Computed values

formula; space group; system; functional; remark; result; measured
ZnO; F-43m; -; rigid-ion Morse (force field); without LO-TO splitting; highest zone-center phonon 472 cm-1; ZnO (P63mc): highest zone-centre phonon 552 cm⁻¹ (the silent B1 mode, at 10 K, by inelastic neutron scattering, on a single crystal)
Si₅C; I4̄m2, No. 119; ε_[001] = +1%, uniaxial; DFT-LDA; -; density of states within about 0.2 eV of the Fermi level 0.056 states/eV per atom; -
PbSe; -; sheet, +2.4% equibiaxial in-plane strain; GFN1-xTB (tight binding); -; "energy relative to the unstrained cell 15.20 meV/atom; mean in-plane stress, positive in tension 2.326 N/m"; -
Ge₂ScGaTe₅; P3m1, No. 156; -; DFT-LDA; -; volume 25.9 Å³/atom; -
Pb₅STe₄; I4/mmm, No. 139; ε_[100] = +1.5%, uniaxial; PET-OMAD-S (machine-learned potential); -; "energy relative to the unstrained cell 0.729 meV/atom; uniaxial stress, positive in tension 0.494 GPa"; -
BeZnTe2; P3m1; -; GW (G0W0 from PBE); -; calculated band gap 2.57 eV; -
CuTe₂Cl; -; sheet; revPBE+D3(BJ); -; electron affinity 3.98 eV; -
wurtzite GeC; P63mc; -; r2SCAN meta-GGA; -; formation energy 0.32 eV/atom; -
AlGa₂As₂Sb; Cm, No. 8; +2.25% [001]/[010] shear strain; DFT-LDA; -; "energy relative to the unstrained cell 1.400 meV/atom; shear stress 0.827 GPa"; -
NaAlCrO4; P213; -; PBE+U; -; calculated gap between filled and empty bands at the mesh's k-points, which can be wider than the band gap (0 if under 0.1 eV) 2.08 eV; -
vacancy-ordered double perovskite PbCs₂Cl₆; -; -; DFT (PBE); -; volume 35.3 Å³/atom; volume 31.39 Å³/atom (diffraction)
GeSn₄S₅; I4/mmm, No. 139; -; DFT (PBEsol); -; "density 5.141 g/cm³; mean distance to the nearest neighbour 2.732 Å; lattice constant a 4.010 Å; lattice constant c 28.43 Å; mean distance from the Ge site to its 6 nearest neighbours 2.776 Å"; -